First-principles data

| Compound | Space group | Case | Functional | Remark | Result | expt. |
|---|---|---|---|---|---|---|
| TiCaNa$_{2}$O$_{4}$ | Pmn2$_{1}$, #31 | - | r2SCAN+U | - | crystallographic density D$_{x}$ 2.83 g/cc; formation energy with respect to competing phases 47 meV per atom | - |
| Pd$_{7}$GdB | F$\bar{4}$3m, #216 | - | r2SCAN | the magnetic order is undecided | net magnetization 0.79 μ_B/atom | - |
| Be3B2N4 | P63/mmc | - | r2SCAN | - | formation energy -1.06 eV per atom | - |
| CuBa$_{2}$NaO$_{3}$ | P4/mmm, #123 | - | PBE | - | formation energy -1.85 eV per atom | - |
| HfLuRbO$_{4}$ | P2$_{1}$/m, #11 | - | HSE06 | - | computed smallest valence-to-conduction band separation at the same k-point 5.33 eV; crystallographic density D$_{x}$ 6.61 g/cc; formation energy with respect to competing phases 14 meV per atom | - |
| In$_{2}$Mg$_{2}$Se$_{5}$ | C2, #5 | - | r2SCAN | - | crystallographic density D$_{x}$ 4.36 g/cc; formation energy with respect to competing phases 24 meV per atom; energy of cohesion 3.35 eV per atom | - |
| Al$_{2}$MnTe$_{4}$ | I$\bar{4}$2m, #121 | - | r2SCAN+rVV10 | - | crystallographic density D$_{x}$ 4.71 g/cc; formation energy with respect to competing phases 10 meV per atom; energy of cohesion 3.53 eV per atom | - |
| CdCr8Ge3Se16 | R3m | - | r2SCAN | - | largest atom-resolved magnetic moment 3.03 μ_B; saturation magnetisation μ_0M_s 0.44 T; absolute DOS spin polarization at E$_{F}$ 100 %; min(E$_{non}$-FM) − E$_{FM}$ 15 meV per magnetic atom | - |
| HgLuRbF$_{6}$ | P$\bar{6}$, #174 | - | r2SCAN | - | crystallographic density D$_{x}$ 7.76 g/cc; formation energy with respect to competing phases 50 meV per atom; energy of cohesion 4.33 eV per atom | - |
| Ta4FeP | I422 | - | r2SCAN | - | crystallographic density D$_{x}$ 14.39 g/cc; energy of cohesion 7.15 eV per atom; density of states at the Fermi energy 0.37 per eV per atom | Ta4FeP (Nb4CoSi type, P4/mcc): density 14.45 g/cm³ (X-ray density, X-ray diffraction) |
| Al$_{2}$Zn$_{2}$La | I4/mmm, #139 | - | PBE | - | volume 20.1 Å3/atom | volume 20.29 Å³/atom (diffraction) |
| AlGaLa$_{2}$O$_{6}$ | R$\bar{3}$, #148 | - | PBE | - | volume 11.7 Å3/atom | - |
| RbNbTeO6 | Imma | - | r2SCAN | - | net magnetization 0.00 μ_B/atom | - |
| calomel (HgCl) | - | - | r2SCAN+D3 | - | crystallographic density D$_{x}$ 7.20 g/cc; formation energy with respect to competing phases -88 meV per atom | density 7.15 g/cm³ (298 K) |
| TiFeO$_{3}$ | Immm, #71 | - | r2SCAN+U | - | largest atom-resolved magnetic moment 3.71 μ_B; saturation magnetisation μ_0M_s 0.45 T; min(E$_{non}$-FM) − E$_{FM}$ -7 meV per magnetic atom | TiFeO3 (R-3): ordered moment 4 μB (for Fe, approximate, neutron diffraction) |
| ThMnN$_{2}$ | P4/mmm, #123 | - | r2SCAN | - | largest atom-resolved magnetic moment 2.60 μ_B; saturation magnetisation μ_0M_s 0.00 T; absolute DOS spin polarization at E$_{F}$ 0.0 %; min(E$_{non}$-FM) − E$_{FM}$ -148 meV per magnetic atom | - |
| imiterite (HgAg$_{2}$S$_{2}$) | P2$_{1}$/c, #14 | - | r2SCAN+D4 | - | formation energy -0.17 eV per atom | - |
| ScHoO$_{3}$ | Pnma, #62 | - | PBE | 4f moments left out | net magnetization 0.00 μ_B/atom | - |
| CuNiTh | P6/mmm, #191 | - | r2SCAN | - | net magnetization 0.00 μ_B/atom | - |
| SnPdTi | Pnma, #62 | without spin polarization | r2SCAN | - | crystallographic density D$_{x}$ 8.35 g/cc; energy of cohesion 4.50 eV per atom; density of states at the Fermi energy 0.185 per eV per atom | - |
| VCsCl$_{3}$ | P6$_{3}$/mmc, #194 | transition: Néel | r2SCAN linear response | - | Weiss temperature from linear-response exchange parameters -387 K; energy width of the spin-wave dispersion from a linear-response (LR) calculation 92 meV; spin-wave velocity (linear response) 42.3 km s⁻¹ | - |
| WPb$_{3}$O$_{6}$ | R3, #146 | - | r2SCAN+rVV10 | - | formation energy -1.73 eV per atom | - |
| LaTa2O6 | C2/c | - | r2SCAN | - | crystallographic density D$_{x}$ 8.06 g/cc; formation energy with respect to competing phases 100 meV per atom; energy of cohesion 7.32 eV per atom; density of states at the Fermi energy 0.13 per eV per atom | - |
| PrSiB$_{3}$ | P4/mbm, #127 | - | PBE | 4f moments left out | net magnetization 0.00 μ_B/atom | - |